DFT results

compound; space group; method; result; measured
C₆H₄S₄; P2₁/c; rVV10; volume 13.6 Å³/atom; volume = 13.96 Å³/atom (150 K, diffraction)
YScGe (yttrium scandium germanide); I4/mmm; PET-OMat-S (machine-learned potential); formation energy -0.75 eV/atom; -